PbZnTe2 (space group P-6m2)
functional: LDA
remark: doubtful: the gap is so narrow that the bands may be crossed or inverted
calculated band gap: 0.05 eV

ordered Sn0.25Ge0.25Si0.5O2 (space group Cmmm), (001) biaxial strain, ε_∥ = +1.6%, ε_⊥ = 0
functional: GGA-PBE
calculated band gap: 1.84 eV

alpha-PtO2 (space group P-3m1), (0001) biaxial strain, ε_∥ = +3.6%, ε_⊥ = 0
functional: PBE0@PBE
calculated smallest direct gap: 3.909 eV

ScZr3Si4 (space group Imm2)
functional: GGA-PBE
density of states within about 0.2 eV of the Fermi level: 0.449 states/eV per atom

Nb2CrB2 (space group P4/mbm)
functional: GGA-PBE
volume: 11.5 Å³/atom

ordered Ga0.75Al0.25As (space group Pmm2), biaxial ε_∥ = +1%, (100) plane
functional: GFN1-xTB (tight binding)
energy relative to the unstrained cell: 1.432 meV/atom
mean in-plane stress, positive in tension: 0.963 GPa

AuInClBr (space group Amm2)
functional: rev-vdW-DF2
density: 7.068 g/cm³
mean distance to the nearest neighbour: 2.512 Å
lattice constant a: 3.564 Å
lattice constant b: 5.517 Å
lattice constant c: 10.21 Å
mean distance from the Au site to its 5 nearest neighbours: 2.892 Å

Sn2GeSiO8 (space group Pmmm)
functional: r²SCAN
longest distance from Si to its first shell of neighbours: 1.934 Å

ordered Ba0.5Ca0.5ZrO3 (space group P4/mmm), at the lattice parameters of SrCaZr2O6
functional: r²SCAN
calculated band gap: 3.84 eV

NiSi2 (space group Fm-3m)
functional: GFN1-xTB (tight binding)
volume: 15.0 Å³/atom
measured: volume 13.17 Å³/atom (diffraction)

ordered CdS0.5Se0.5 (space group P3m1)
functional: Stillinger-Weber (force field)
bulk modulus: 57 GPa

ZrGeO4 (space group Cmmm), at 6 GPa
functional: PET-OMat-S (machine-learned potential)
volume: 11.1 Å³/atom
measured: ZrGeO4 (I41/a) at ambient pressure: volume 10.41 Å³/atom (diffraction)

NbZr3O8 (space group I4/mmm)
functional: r²SCAN
lattice constant a: 5.063 Å
lattice constant c: 10.12 Å
density: 6.331 g/cm³
mean distance to the nearest neighbour: 2.179 Å
shortest distance from O to its first shell of neighbours: 2.173 Å
longest distance from O to its first shell of neighbours: 2.199 Å

PbSnHf2O6 (space group P4/mmm)
functional: GGA-PBEsol
remark: doubtful
electron effective mass: 0.25 m_e

NiAg (space group R-3m)
functional: GGA-PBEsol
formation energy: 0.28 eV/atom

CaSnZnO3 (space group P4mm)
functional: rev-vdW-DF2
lattice constant a: 3.941 Å
lattice constant c: 12.06 Å
density: 4.827 g/cm³
mean distance to the nearest neighbour: 2.133 Å
shortest distance from Ca to its first shell of neighbours: 2.265 Å
longest distance from Ca to its first shell of neighbours: 2.267 Å

ordered Ga0.75In0.25P0.75Sb0.25 (space group Pmm2)
functional: PET-OMAD-S (machine-learned potential)
remark: without LO-TO splitting
highest zone-center phonon: 342 cm-1

rock-salt ScN
functional: optB88-vdW
formation energy: -2.28 eV/atom
measured: formation enthalpy -284.5 kJ/mol, or -1.474 eV/atom (single crystal, 298 K)

rhombohedral Sb (space group R-3m), biaxial ε_∥ = -1%, (0001) plane
functional: GGA-PBEsol
strain normal to the (0001) plane: 1.131 %

CuInSn2O6 (space group R3)
functional: GGA-PBE
volume: 13.0 Å³/atom

w-BN
functional: GW (G0W0@PBE)
calculated band gap: 6.73 eV
measured: BN (hexagonal, P63/mmc): band gap 5.97 eV (single crystal)

PdS2 (space group Pbca), -3% uniaxial strain along [001]
functional: r²SCAN
calculated band gap: 0.00 eV
measured: unstrained PdS2 (Pbca): band gap 0.7 eV

RbNaSe (space group F-43m)
functional: r²SCAN
calculated smallest direct gap: 2.396 eV

wurtzite Si0.5Ge0.5 (space group P6_3mc), +1% uniaxial deformation along [1-100]
functional: GFN1-xTB (tight binding)
volume: 23.3 Å³/atom